Pd1 Pt7 (Fm3̄m) / PBEsol (remark: doubtful) / density of states within about 0.2 eV of the Fermi level 1.827 states/eV per atom
Ge1 O7 Si1 Sn1 Zr1 (P1) / r2SCAN+rVV10 / electron effective mass 1.47 electron masses
CoNiAl2 (Cm), on the lattice of PtNiAl2 / optB88-vdW / magnetic moment 0.1 μB per atom
Ga1 In1 P1 Sb1 (R3m), ε_[0001] = +3.6%, uniaxial / WC / density of states within about 0.2 eV of the Fermi level 0.108 states/eV per atom / energy relative to the unstrained cell 10.15 meV/atom / uniaxial stress, positive in tension 3.173 GPa
InAl2P2Sb (I-4m2), at 8 GPa / HSE06 / theoretical smallest direct gap 1.726 eV
As1 Bi3 Ge2 Zn2 (C2) / r2SCAN / mean distance from the Ge site to its 4 nearest neighbours 2.686 Å
ZrTi2Ni3Si3 (P3m1), on the lattice of ZrTi2Pt3Si3 / PBEsol / lowest optical phonon at the zone centre (negative if imaginary) 98.09 cm⁻¹
Br1 Cu1 K2 (Cmcm) / SG4 / volume 35 Å³ per atom
Ge1 Si3 (I4̄2d) / r2SCAN (remark: without LO-TO splitting) / highest zone-center phonon 501 cm⁻¹; vs measured: Si0.75Ge0.25 (diamond-type random alloy, Fd-3m): highest zone-centre phonon = 502 cm⁻¹ (film, 300 K, Raman scattering)
Al2 Ca1 Se4 (I4̄) / r2SCAN / formation energy -1.4 eV per atom
TaPd5 (Cmmm), +1.6% biaxial strain in the (010) plane / HSE12s+SOC / volume 15 Å³ per atom
In6 O12 W1 (R3̄), (0001) biaxial strain, ε = -3% / B3LYP / theoretical band gap 4.2 eV
C1 Ga1 O1 Sc1 (R3̄m) / r2SCAN (remark: without LO-TO splitting) / highest zone-center phonon 663 cm⁻¹
Cd1 F6 Si1 (R3̄) / PET-MAD-S 1.6+D3(BJ) (machine-learned potential) / lowest optical phonon at the zone centre (negative if imaginary) 126.2 cm⁻¹
VPd3 (P4/mmm) / vdW-DF3-opt2 / volume 14 Å³ per atom; vs measured: VPd3 (I4/mmm): volume = 14.34 Å³/atom (diffraction)
Ge3 S2 Se3 Sn2 (R3m), at p = 1 GPa / HSE06 / theoretical smallest direct gap 0.418 eV